Within r²SCAN, Ag2PbGeS4 [Ama2] is found to have a formation energy from the elements of -0.41 eV per atom. As measured, Ag2PbGeS4 (phase not stated) has a formation enthalpy of -0.3933 eV/atom (298 K, saturated solid solution based on the compound, extrapolated from 240-290 C, EMF).
Within GGA-PBE, CaMnSi [P4/nmm] is found to have a largest atomic magnetic moment of 2.93 Bohr magnetons, a magnetisation μ0M of 0.00 T, a magnitude of the spin polarisation P at the Fermi energy of 0.0 % and a ferromagnetic stabilization energy relative to the lowest competing magnetic order of -50 meV per magnetic atom. Experiment gives CaMnSi (P4/nmm) an ordered moment of 3.27 μB (powder, for Mn, neutron diffraction).
CoV₂Cl₆ [Pnn2] was studied in r2SCAN+U+rVV10, where its crystallographic density Dx equals 3.28 g/cm3 and its decomposition energy (negative if stable) equals 67 meV atom⁻¹.
trigonal indium sulfide was studied in r²SCAN, where its calculated energy gap equals 1.14 eV. When In2S3 (γ, P-3m1) is measured, the optical gap is 1.88 eV (300 K, As-doped, absorption).
Within the learned potential PET-MAD (on structures that it relaxed and DFT didn't), NaYTeSe [P3m1] (ion: Na, by: vacancy) is found to have a Na vacancy migration barrier from a machine-learned potential of 0.29 eV.
Li2Fe2OSe3 [Pc] was studied in r²SCAN, where its crystallographic density Dx equals 3.96 g/cm3, its decomposition energy (negative if stable) equals 51 meV atom⁻¹ and its E_coh equals 3.89 eV per atom.
FeBrCl2 [C2/m] was studied in r2SCAN+U+rVV10, where its calculated direct band gap equals 1.96 eV.
Within r²SCAN, NaLi2Be2H7 [I4/mmm] is found to have a crystallographic density Dx of 1.19 g/cm3, a decomposition energy (negative if stable) of 142 meV atom⁻¹ and an E_coh of 2.52 eV per atom.
Within r2SCAN+rVV10, Cs2Au2ICl5 [Pmm2] is found to have a formation energy from the elements of -1.23 eV per atom.
Within r2SCAN+rVV10, Ge₂As₂Te₅ [P3̄m1] is found to have a crystallographic density Dx of 6.22 g/cm3, an E_coh of 2.99 eV per atom and a density of states at the Fermi level of 0.07 per eV per atom. Experiment gives it a density of 6.3 g/cm³ (trigonal, X-ray density).
Within r2SCAN+rVV10 fit to orders, Monte Carlo, Ba₂Ca₃Gd₂Te₈ [P2] (transition: Curie) is found to have a TC (energy-mapping method) of 8 K.
FeNiGa [P6₃/mmc] was studied in GGA-PBE, where its formation energy from the elements equals -0.19 eV per atom.